First-principles data

| Formula | Space group | Case | Theory | Volume [Å3/atom] | experiment |
|---|---|---|---|---|---|
| ordered Ba0.5Ca0.5HfO3 | P4/mmm, tetragonal | P = 10 GPa | DFT (r2SCAN) | 13 | - |
| SnSi5C6 | P3m1, trigonal | - | PET-OMat-S (machine-learned potential) | 11 | - |
| TiPtSi | F-43m, cubic | - | DFT-PBE | 17 | - |
| ordered Sn0.5Si0.5O2 | P-6m2, hexagonal | - | rigid-ion Morse (force field) | 23 | - |
| V8RuSn4Si2 | I-42m, tetragonal | - | DFT-PBE | 16 | - |
| ordered Ge0.5Si2.5C | R3m, rhombohedral | +1% (0001) biaxial strain | PET-OMat-S (machine-learned potential) | 15 | - |
| NbFeCo3Cu3 | P-4m2, tetragonal | uniaxial strain ε = -2.4% along [001] | PET-OMat-S (machine-learned potential) | 12 | - |
| Cd2As3I | C2/c, monoclinic | +4.5% (001) biaxial strain | DFT-PBEsol | 28 | unstrained Cd2As3I (C2/c): volume 26.35 Å³/atom (diffraction) |
| MnFeO3 | R3c, rhombohedral | - | PET-OMat-S (machine-learned potential) | 11 | - |
| rock-salt YSb | Fm-3m | - | SevenNet-l3i5 (machine-learned potential) | 30 | volume 29.28 Å³/atom (diffraction) |
| IrPtSi2 | P21/m, monoclinic | +1.5% (010) biaxial strain | DFT-PBEsol | 15 | - |
| Al2NAs | P3m1 | - | PBE+D3(BJ) | 14 | - |